Calculated properties

Q: What does DFT-PBE give for Cs2Ba3Sr3 (space group R3m)?
A: The average volume per atom is 67 Å3/atom.

Q: What does TPSS give for cubic barium dichloride?
A: The ν (Hill average) is 0.315, the polycrystalline longitudinal elastic wave velocity vl is 3.639 km/s, the isotropic aggregate VS is 1.890 km/s and the Debye temperature from elastic constants is 196.1 K.

Task: estimate the DFT (LDA) result for VTi2Hf2N5 (space group Imm2, No. 44).
Answer: theoretical E_gap 0.0 eV

Q: What does DFT-PBEsol give for PdRu3 (space group Pm-3m)?
A: The average volume per atom is 14 Å3/atom.

Q: What does GFN1-xTB (tight binding) give for Ga5InAs5Sb (space group P3m1, No. 156) (under biaxial strain of +2.4% in the (0001) plane)?
A: The energy difference ΔE with respect to the unstrained lattice is 10.21 meV/atom and the half-trace of the in-plane stress tensor (compression negative) is 2.615 GPa.

Task: estimate the AM05 result for Cs5RbI6 (space group P2/m) (remark: doubtful).
Answer: directionally averaged hole effective mass (harmonic mean) 1.054 m0

Task: estimate the EAM (force field) result for NiAl (nickel monoaluminide) (space group P4/mmm, No. 123) (in the TiAl lattice).
Answer: elastic constant C44 6.10 GPa and ν (Hill average) 0.409
In the lab, unstrained NiAl (Pm-3m) shows a Poisson's ratio of 0.318 (ultrasonic pulse-echo).

Task: estimate the DFT-PBEsol result for Al3Ni2Co (space group P4/mmm, No. 123) (under biaxial strain of +1% in the (001) plane).
Answer: electronic density of states near the Fermi level (within about 0.4 eV) 0.486 states/eV per atom, spin polarisation in the vicinity of the Fermi level 6.13 %, maximum spin magnetic moment on a single atom 0.390 Bohr magnetons, energy difference ΔE with respect to the unstrained lattice 1.479 meV/atom and half-trace of the in-plane stress tensor (compression negative) 2.282 GPa

Task: estimate the DFT-PBE result for WMoN2 (space group Pmm2) (-3% biaxial strain in the (100) plane, other dimensions held).
Answer: theoretical E_gap 0.0 eV

Task: estimate the SevenNet-0 (machine-learned potential) result for CuMg3O4 (space group Pm-3m, No. 221) (remark: without LO-TO splitting).
Answer: highest-frequency Γ mode without LO–TO splitting 461 cm⁻¹

Task: estimate the DFT-r2SCAN result for δ-tungsten mononitride (space group P-6m2, No. 187) (under biaxial strain of -3% in the (0001) plane).
Answer: electronic density of states near the Fermi level (within about 0.2 eV) 0.480 states/eV per atom, average vF 7.652 10⁵ m/s, energy difference ΔE with respect to the unstrained lattice 38.84 meV/atom and half-trace of the in-plane stress tensor (compression negative) -22.53 GPa

Task: estimate the DFT (LDA) result for TiNb3N4 (space group P-6m2, No. 187) (under biaxial strain of -3% in the (0001) plane).
Answer: electronic density of states near the Fermi level (within about 0.2 eV) 0.322 states/eV per atom

Q: What does DFT-PBE give for SrMgPt6O8 (space group Pm-3) (on the lattice of CaMgPt6O8)?
A: The theoretical E_gap is 0.0 eV.

Q: What does DFT-PBE give for ordered Mg0.75Zn0.25O (space group Cmmm, No. 65)?
A: The isotropic aggregate VS is 4.785 km/s and the Debye temperature from elastic constants is 739.7 K.

Q: What does DFT-PBEsol give for SnCdSe2 (space group P4mm, No. 99)?
A: The electronic density of states near the Fermi level (within about 0.2 eV) is 0.219 states/eV per atom and the average vF is 4.416 10⁵ m/s.

Task: estimate the MACE-MPA-0 (machine-learned potential) result for TiHfCN (space group Pm) (-0.8% uniaxial strain along [001]).
Answer: average volume per atom 11 Å3/atom